Simulation summary

Formula, Space group, System, Method, Remark, Result, experiment
brookite titanium(IV) oxide, -, under biaxial strain of -0.8% in the (010) plane, GGA-PBEsol, -, maximum first-shell O–neighbour separation r_max 2.051 Å; relative change in the (010) interplanar spacing 0.913 %, -
Pt₃Ir₃Ta₂B₂, P4mm, fixed Hf₂Ir₃Pt₃B₂ cell, GGA-PBE, -, N(E) within ~0.2 eV of E_F 0.396 states/eV per atom, -
Cu₂NiPt, R3m, -, GGA-PBEsol, -, N(E) within ~0.2 eV of E_F 0.871 states/eV per atom; average band velocity magnitude at E_F 3.554 10⁵ m/s; spin polarisation in the vicinity of the Fermi level -44.05 %; maximum local spin moment 0.355 μ_B, -
stannite HgCu₂SiTe₄, -, -, r²SCAN, -, atomic volume 28.0 Å^3/atom, -
Sn3GeS8, -, "sheet, +3% uniaxial strain along a shortest lattice vector", PBEsol+D3(BJ), -, electron affinity χ 5.61 eV, -
CdCuPb₂O₄, P4/mmm, at p = 3 GPa, GGA-PBE, -, a 3.824 Å; lattice constant c 9.023 Å; theoretical density 8.237 g/cm^3; ⟨d_NN⟩ 2.108 Å; minimum first-shell coordination distance d_min of Cd 1.977 Å; maximum first-shell Cd–neighbour separation r_max 1.977 Å, -
BiAsSe2Te, -, "sheet, +2% biaxial strain in its plane", GGA-PBE, doubtful, IP 5.96 eV, -
ordered Ge₀.₈Si₀.₂, Imma, -, GGA-PBEsol, doubtful: the gap is so narrow that the bands may be inverted, harmonic average of the effective mass of holes over crystal directions 0.075 m_e, -
ordered Zr₀.₅Ti₀.₅O₂, I4̄m2, under biaxial strain of +4.5% in the (001) plane, HSE, -, computed band-gap energy 3.30 eV, "unstrained Zr0.5Ti0.5O2 (alloy, Pbcn): band gap 3.65 eV (diffuse reflectance at room temperature)"
Ba4Zr3TaO12, Im-3m, -, LDA, -, theoretical density 7.021 g/cm^3; ⟨d_NN⟩ 2.218 Å; a 8.271 Å; mean distance between the tantalum site and the 6 closest atoms 2.009 Å, -
Ga₂Cu₉Au, P3m1, under biaxial strain of +1.6% in the (0001) plane, AM05, doubtful, N(E) within ~0.4 eV of E_F 0.318 states/eV per atom, -
VLi₃S₄, P4̄3m, -, r²SCAN, -, atomic volume 26.1 Å^3/atom, -